DFT results

With GGA-PBEsol, we obtain for (Na, Al)-codoped ZnO in the rocksalt structure (16.7% and 16.7% of cation sites, respectively) (fully relaxed, single Zn32Na8Al8O48 SQS) (remark: not checked against measurements) a lattice constant a of 4.263 Å.
Calculations on Gd–Sc co-doped polar o-phase ZrO2 (Pca2_1) with Gd on 6.25% and Sc on 6.25% of cation sites, compensated by vacancies on 3.12% of O sites (fully relaxed, single Zr28Gd2Sc2O62 SQS) with r2SCAN+rVV10 (remark: not checked against measurements; a more distorted form of the stress-free polar phase is lower) yield a lattice constant a of 5.269 Å, a lattice constant b of 5.078 Å and a lattice constant c of 5.127 Å.
Calculations on a random zinc-blende Ga0.5In0.5Sb alloy with r2SCAN meta-GGA yield a lattice constant a of 6.345 Å, a mean Ga-Sb bond length of 2.678 Å and a mean In-Sb bond length of 2.821 Å.
Calculations on polar orthorhombic (Pca21) Hf0.5Zr0.5O2 with Si on 6.25% of the cation sites ((111) thin film under -1% biaxial strain, one quasirandom Hf15Zr15Si2O64 supercell) with r2SCAN+rVV10 (remark: not checked against measurements) yield a lattice constant a of 5.280 Å, a lattice constant b of 4.990 Å and a lattice constant c of 5.019 Å.
With DFT-LDA, we obtain for layered hexagonal Zn0.67Mg0.33O, held flat, with Y substituted on 4.17% of cation sites and 2.08% of cation sites left vacant for charge compensation (fully relaxed, single Zn29Mg16Y2O48 SQS) (remark: not checked against measurements) a lattice constant a of 3.429 Å and a lattice constant c of 4.320 Å.
With DFT-LDA, we obtain for wurtzite GaN with Zn on 8.33% of the cation sites and Nb on 4.17% of the cation sites (stress-free, one quasi-random Ga42Zn4Nb2N48 cell) (remark: not checked against measurements) a lattice constant a of 3.169 Å and a lattice constant c of 5.155 Å.
With GGA-PBEsol, we obtain for wurtzite AlN with Zn on 16.7% of the cation sites and Ti on 16.7% of the cation sites ((0001) film at -3% biaxial strain, one quasi-random Al32Zn8Ti8N48 cell) (remark: not checked against measurements) a lattice constant a of 3.073 Å and a lattice constant c of 5.153 Å.
With r2SCAN meta-GGA, we obtain for CrB-type BMo (c < a < b setting) a lattice constant a of 3.147 Å, a lattice constant b of 8.493 Å and a lattice constant c of 3.083 Å. As measured, it has a = 3.142, b = 8.496, c = 3.072 Å (on the paper's own axes).
With HSE06 hybrid DFT, we obtain for Si-doped polar orthorhombic (Pca2_1) ZrO2 with Si on 6.25% of the cation sites and uncompensated vacancies on 1.56% of the O sites (fully relaxed, single Zr30Si2O63 SQS) (remark: not checked against measurements) a lattice constant a of 5.291 Å, a lattice constant b of 5.040 Å and a lattice constant c of 5.049 Å.
Calculations on GaN:As (wurtzite, 2.08% of anion sites substituted) (relaxed lattice, Ga48N47As simulation cell) with DFT-LDA (remark: not checked against measurements) yield a lattice constant a of 3.169 Å and a lattice constant c of 5.168 Å.
Calculations on wurtzite-structure GaN containing 16.7 at.% zinc and 16.7 at.% titanium relative to total cations ((0001) thin film under 0% biaxial strain, one quasirandom Ga32Zn8Ti8N48 supercell) with r2SCAN meta-GGA (remark: not checked against measurements) yield a lattice constant a of 3.217 Å and a lattice constant c of 5.194 Å.
Calculations on wurtzite-structure ZnO containing 25 at.% sodium and 25 at.% gallium relative to total cations (fully relaxed, single Zn24Na12Ga12O48 SQS) with HSE06 hybrid DFT (remark: not checked against measurements) yield a lattice constant a of 3.324 Å and a lattice constant c of 5.265 Å.
Calculations on layered hexagonal (held flat) Al0.67Sc0.33N with compensating vacancies on 4.17% of the cation sites and compensating vacancies on 4.17% of the N sites (stress-free, one quasi-random Al30Sc16N46 cell) with r2SCAN meta-GGA yield a lattice constant a of 3.445 Å and a lattice constant c of 4.282 Å.
Calculations on Sc-doped anatase TiO2 with 2 Sc on the Ti sublattice and 2 H at interstitial sites per 8 f.u. (stress-free P-1 cell, most stable atomic arrangement found, axes from the ideal anatase unit cell (a ≤ b)) with GGA-PBEsol (remark: not checked against measurements) yield a lattice constant a of 3.816 Å, a lattice constant b of 3.820 Å, a lattice constant c of 9.812 Å, a volume per formula unit of 35.75 Å³ and a largest deviation of a cell angle from 90° of 1.0 degrees.
Calculations on LaLuO3 in its perovskite form (epitaxial (001) film, in-plane biaxial strain of 0%, orthorhombic Pnma, pseudocubic cell with a ≤ b) with GGA-PBEsol (remark: not checked against measurements) yield a lattice constant a of 4.138 Å, a lattice constant b of 4.138 Å, a lattice constant c of 4.138 Å, a volume per formula unit of 70.82 Å³, a mean bond angle at the anions that join octahedra of 142.3 degrees and a largest deviation of a cell angle from 90° of 1.8 degrees.
With r2SCAN+rVV10, we obtain for HfO2 (Pca2₁) ((101) film, εxx = εyy = +1%) (remark: not checked against measurements) a lattice constant a of 5.235 Å, a lattice constant b of 5.069 Å and a lattice constant c of 5.048 Å.
With r2SCAN+rVV10, we obtain for polar orthorhombic (Pca21) Hf0.5Zr0.5O2 with Ga on 3.12% of the cation sites and F on 1.56% of the anion sites (fully relaxed, single Zr16Hf15GaO63F SQS) (remark: not checked against measurements) a lattice constant a of 5.254 Å, a lattice constant b of 5.035 Å and a lattice constant c of 5.061 Å.
With GGA-PBEsol, we obtain for Hf0.5Zr0.5O2:(Y,Ta) in the polar Pca2₁ phase, on 6.25% and 6.25% of cation sites respectively (fully relaxed, single Hf14Zr14Y2Ta2O64 SQS) (remark: not checked against measurements) a lattice constant a of 5.247 Å, a lattice constant b of 5.044 Å and a lattice constant c of 5.066 Å.
Calculations on rutile TiO2 with 2 Ti replaced by Dy and 1 oxygen vacancy in a supercell of 16 formula units (energetically most favorable arrangement found, stress-free (P1), referred to the ideal rutile cell with a ≤ b) with DFT-LDA (remark: not checked against measurements; the rutile cell is partly reconstructed; the rutile cell can't hold a distortion that may lower it) yield a lattice constant a of 4.586 Å, a lattice constant b of 4.607 Å, a lattice constant c of 3.014 Å, a volume per formula unit of 31.81 Å³ and a largest deviation of a cell angle from 90° of 2.8 degrees.
Calculations on AuSc (space group Pm-3m, cubic) with r2SCAN meta-GGA (remark: the lattice has imaginary phonons at 295 K in one or more functionals) yield a lattice constant a of 3.384 Å. Measurements on it find a = 3.369 Å (experimental lattice constant quoted from earlier work).
Calculations on In4Rh2Zr5 (space group Pbam, orthorhombic) (c < a < b setting) with r2SCAN meta-GGA yield a lattice constant a of 7.605 Å, a lattice constant b of 17.477 Å and a lattice constant c of 3.405 Å. When In4Rh2Zr5 (Pbam) is measured, a = 7.583, b = 17.398, c = 3.374 Å (diffraction, on the paper's own axes).
Calculations on wurtzite-structure Al0.67Sc0.33N containing 8.33 at.% magnesium and 8.33 at.% silicon relative to total cations (fully relaxed, single Al24Sc16Si4Mg4N48 SQS) with GGA-PBEsol (remark: not checked against measurements) yield a lattice constant a of 3.277 Å and a lattice constant c of 4.976 Å.
Calculations on rutile TiO2 with 1 Ti replaced by Pb and 1 oxygen vacancy in a supercell of 16 formula units (lowest-energy arrangement identified, zero stress, space group Cm (No. 8), axes of the ideal rutile cell with a ≤ b) with GGA-PBEsol (remark: not checked against measurements; the rutile cell is partly reconstructed; the rutile cell can't hold a distortion that may lower it) yield a lattice constant a of 4.637 Å, a lattice constant b of 4.637 Å, a lattice constant c of 2.953 Å, a volume per formula unit of 31.74 Å³ and a largest deviation of a cell angle from 90° of 1.2 degrees.
With r2SCAN meta-GGA, we obtain for cubic rocksalt (B1) GaN with 20.8% scandium substitution on the cation sublattice (fully relaxed, single Ga38Sc10N48 SQS) a lattice constant a of 4.285 Å.